First-principles data

With r²SCAN, we obtain for the V-Al compound V<sub>5</sub>Al in Cmmm (pressure: 20 GPa) (remark: without LO-TO splitting) a maximum zone-center phonon frequency (no LO-TO splitting) of 450 cm^-1.
With GGA-PBEsol, we obtain for Al<sub>5</sub>P<sub>2</sub>AsSb<sub>2</sub> in I-4m2 a lowest zone-center optical phonon frequency (negative if imaginary) of 51.24 cm^-1.
Calculations on the Hf-Nb-Ni compound HfNbNi in Ima2 (lattice fixed to that of TaNbNi) with r²SCAN yield a ⟨d<sub>NN</sub>⟩ of 2.553 Å and a mean distance between the hafnium site and the 15 closest atoms of 2.987 Å.
With BEEF-vdW, we obtain for TiAs<sub>2</sub>O<sub>6</sub>ClF in P3 a calculated E<sub>gap</sub> of 2.92 eV.
Calculations on Sc3Ru2Si in P4/mmm with r²SCAN yield a calculated E<sub>gap</sub> of 0.00 eV.
With DFT-LDA, we obtain for ordered In<sub>0.5</sub>Ga<sub>0.5</sub>Se in Pmn2<sub>1</sub> a lowest zone-center optical phonon frequency (negative if imaginary) of 44.98 cm^-1.
Calculations on ordered Sn<sub>0.125</sub>Ge<sub>0.25</sub>Si<sub>0.625</sub> in Pmm2 with GGA-PBEsol yield a cell volume per atom of 22.2 Å³/atom.
With HSE, we obtain for ordered BeS<sub>0.5</sub>Te<sub>0.5</sub> in I-42d (+3.6% (001) biaxial strain) a calculated E<sub>gap</sub> of 2.65 eV.
Calculations on Hf2Ge in I4/mcm (+1.5% uniaxial strain along [100]) with GGA-PBEsol yield an electron-phonon coupling constant λ of 0.266 and an average distance an electron travels between collisions at 300 K of 8.957 nm.
Calculations on lithium thallium iodide (Li<sub>3</sub>TlI<sub>4</sub>) in Cmmm with DFT-LDA yield a static dielectric constant of 39.2.
Calculations on beta-As2Te3 in R-3m (+1.6% biaxial strain in the (0001) plane) with HSE06+D3(BJ) yield a calculated E<sub>gap</sub> of 0.21 eV. As measured, unstrained As2Te3 (amorphous) has an optical gap of 0.82 eV (298 K, Tauc gap).
Calculations on the V-Mo compound V<sub>6</sub>Mo in R-3 (+3% (0001) biaxial strain) with MACE-MPA-0 (machine-learned potential) yield a lowest zone-center optical phonon frequency (negative if imaginary) of 154.4 cm^-1.
With r²SCAN, we obtain for the Nb-Co-In compound Nb<sub>3</sub>Co<sub>2</sub>In<sub>3</sub> in P-62m an average DOS within approximately ±0.2 eV of the Fermi level of 0.381 states/eV per atom, a spin polarisation near the Fermi level of 3.46 % and a maximum atom-resolved spin moment of 1.272 μB.
With GGA-PBEsol, we obtain for HfZr2GeC4 in P3m1 (remark: without LO-TO splitting) a maximum zone-center phonon frequency (no LO-TO splitting) of 678 cm^-1.
Calculations on Zr4V2CN5 in P3m1 with GGA-PBEsol (remark: without LO-TO splitting) yield a maximum zone-center phonon frequency (no LO-TO splitting) of 698 cm^-1.
With rev-vdW-DF2, we obtain for Pt3S4Se2 in P3m1 a K<sub>0</sub> of 54 GPa.
Calculations on Ga<sub>4</sub>PAsSb<sub>2</sub> in P-4m2 with WC yield an E<sub>form</sub> of -0.18 eV atom⁻¹.
Calculations on AlAsO4 in I-4 (on the lattice of AlPO4) with HSE06@PBE yield a calculated E<sub>gap</sub> of 6.62 eV.
Calculations on the Ti-Nb-Ru-Ag compound TiNbRu<sub>3</sub>Ag in Amm2 with WC yield an average DOS within approximately ±0.2 eV of the Fermi level of 0.622 states/eV per atom.
With PET-MAD-S 1.6 (machine-learned potential), we obtain for ZnCaAsF in P4/nmm a lowest zone-center optical phonon frequency (negative if imaginary) of 72.70 cm^-1, a mean κ<sub>lat</sub> (T = 300 K) of 2.916 W m⁻¹ K⁻¹, a phonon thermal conductivity κ<sub>ph</sub> in the plane normal to c at 300 K of 3.423 W m⁻¹ K⁻¹, a c-axis phonon thermal conductivity κ<sub>ph</sub> at T = 300 K of 1.901 W m⁻¹ K⁻¹ and an average lattice thermal conductivity of the isotopically pure crystal at 300 K of 2.932 W m⁻¹ K⁻¹.
Calculations on Cu<sub>2</sub>Ca<sub>2</sub>PAs in P-6m2 with r2SCAN+SOC yield a cell volume per atom of 19.1 Å³/atom.
With HISS, we obtain for InNi2Si2 in I4/mmm (on the lattice of MgNi2Si2) a calculated E<sub>gap</sub> of 0.00 eV.
With HSE, we obtain for magnesium zirconium oxide (MgZrO<sub>3</sub>) in R-3c (remark: doubtful: two programs disagree under PBEsol) a c of 14.28 Å.
With SevenNet-l3i5 (machine-learned potential), we obtain for SnHgCu<sub>2</sub>S<sub>2</sub>Se<sub>2</sub> in C2 a cell volume per atom of 23.7 Å³/atom.
Calculations on InGaAlSb2As in Cc with MACE-MPA-0 (machine-learned potential) yield a G<sub>VRH</sub> of 23.64 GPa, a Young's modulus (Voigt–Reuss–Hill average) of 61.06 GPa, a highest Γ-point phonon frequency of the simulation cell of 303.0 cm^-1, a ΔH<sub>mix</sub> relative to InGaAlAs<sub>3</sub> (Cc) and InGaAlSb<sub>3</sub> (Cc) of 12.80 meV atom⁻¹, a Voigt-Reuss-Hill Poisson ratio ν<sub>VRH</sub> of 0.292 and a Vickers hardness H<sub>V</sub> from an empirical formula of 3.569 GPa.
With vdW-DF-cx, we obtain for layered perovskite TiSr<sub>2</sub>O<sub>4</sub> ([110]–[001] shear strain: +3.6%) an energy difference ΔE with respect to the unstrained lattice of 3.904 meV atom⁻¹ and a shear stress τ of 2.565 GPa.
Calculations on WP2 in Cmc21 (+4.5% shear strain between [010] and [100]) with HSE yield a calculated E<sub>gap</sub> of 0.00 eV. Measurements on unstrained WP2 (Cmc21) find a band gap of 0 eV (a metal, no gap).
With r²SCAN, we obtain for Ca<sub>2</sub>Si<sub>3</sub>O<sub>8</sub> in C2/m (lattice fixed to that of Ca<sub>2</sub>Ge<sub>3</sub>O<sub>8</sub>) a lowest zone-center optical phonon frequency (negative if imaginary) of -201.7 cm^-1, a mean clamped-ion dielectric constant of 3.126 and a directionally averaged long-wavelength refractive index of 1.768.
With r²SCAN, we obtain for MgAg2PbSe4 in I-42m a calculated E<sub>gap</sub> of 0.00 eV.
Calculations on Al<sub>2</sub>NaS<sub>3</sub>I in Cm (ε<sub>biax</sub> = -2.25% in the (001) plane, all other strains zero) with DD-r2SCANH yield a calculated smallest direct gap of 4.569 eV.
Calculations on the V-Mn-Al compound VMnAl in I4mm with LAK yield a cell volume per atom of 13.0 Å³/atom.
Calculations on GeSiC in P3m1 (pressure: 9 GPa) with DFT-LDA yield a cell volume per atom of 12.6 Å³/atom.